1. MoTe2 (P21/m): vdW-DF3-opt2 V/N 25.4 Å³ per atom [observed: MoTe2 (P63/mmc): volume 24.96 Å³/atom (diffraction)]
2. BaRuO4 (Pnma): r2SCAN V/N 16.5 Å³ per atom
3. Fe₃Te (P4/nmm, tetragonal): PBEsol V/N 15.4 Å³ per atom
4. NaBC (P6₃/mmc, hexagonal): r2SCAN V/N 9.4 Å³ per atom
5. ScTcC2 (P63/mmc): r2SCAN V/N 10.7 Å³ per atom
6. RhLaS₃ (Pnma, orthorhombic): r²SCAN+rVV10 V/N 19.3 Å³ per atom
7. ZrN (P6₃/mmc, hexagonal): HSE06 V/N 11.9 Å³ per atom [observed: ZrN (Fm-3m): volume 11.99 Å³/atom (diffraction)]
8. ScAgO₂ (P2/c, monoclinic): r2SCAN V/N 13.7 Å³ per atom
9. GaPd₅Br₂ (I4/mmm, tetragonal): r2SCAN V/N 19.4 Å³ per atom
10. ordered Sn₀.₈Si₀.₂Te (R3m, rhombohedral): r²SCAN+rVV10 V/N 30.4 Å³ per atom
11. BaSn2 (P-3m1): r2SCAN V/N 35.9 Å³ per atom [observed: volume 34.65 Å³/atom (293 K, diffraction)]
12. TiTe₂ (R3m, rhombohedral): r²SCAN+rVV10 V/N 28.0 Å³ per atom [observed: TiTe2 (P-3m1): volume 26.76 Å³/atom (diffraction)]
13. Pb₃CaTe₄ (Pm3̄m, cubic): r²SCAN+rVV10 V/N 33.8 Å³ per atom
14. Mg₉Sr₈Na₇ (P3̄m1, trigonal): r2SCAN V/N 37.4 Å³ per atom
15. wurtzite BAs (P6₃mc, hexagonal): HSEsol V/N 13.4 Å³ per atom [observed: BAs (F-43m): volume 13.63 Å³/atom (diffraction)]
16. Be₁₀Mn₄LuSiAs₉ (Cm, monoclinic): r2SCAN V/N 15.8 Å³ per atom
17. Ca₂MgC₃O₉ (Pnma, orthorhombic): r2SCAN V/N 11.9 Å³ per atom
18. c-Si: r2SCAN V/N 20.2 Å³ per atom [observed: volume 20.02 Å³/atom (diffraction)]
19. ordered ScGa₀.₅Al₂.₅ (P4/mmm, tetragonal): r²SCAN+rVV10 V/N 16.9 Å³ per atom
20. Bi₂Cd (P2₁/c, monoclinic): r²SCAN+rVV10 V/N 30.6 Å³ per atom
21. Mg₃Sc₂N (P3̄m1, trigonal): r2SCAN V/N 19.4 Å³ per atom
22. Ta₂SnIn₂O₆ (C2/m, monoclinic): r²SCAN+rVV10 V/N 16.3 Å³ per atom
23. PbNiCe (F4̄3m, cubic): r2SCAN V/N 23.1 Å³ per atom
24. zinc-blende ZnPo: r²SCAN+rVV10 V/N 31.1 Å³ per atom [observed: volume 31.39 Å³/atom (diffraction)]